Computed values

In the lab, Ti2MgO5 (Cmcm) shows a linear thermal expansion coefficient of 15.64 10⁻⁶/K (pseudobrookite, along c, 298 to 873 K, in situ neutron powder diffraction). With r2SCAN, quasi-harmonic to first order, we obtain for karrooite (Ti$_2$MgO$_5$) (space group Cmcm, no. 63) a thermal expansion along c at 300 K by r2SCAN of 11.0 10⁻⁶/K. With r2SCAN, quasi-harmonic to first order, we obtain for Hf4In3C2 (space group P-6m2) a thermal expansion along c at 300 K by r2SCAN of 7.2 10⁻⁶/K.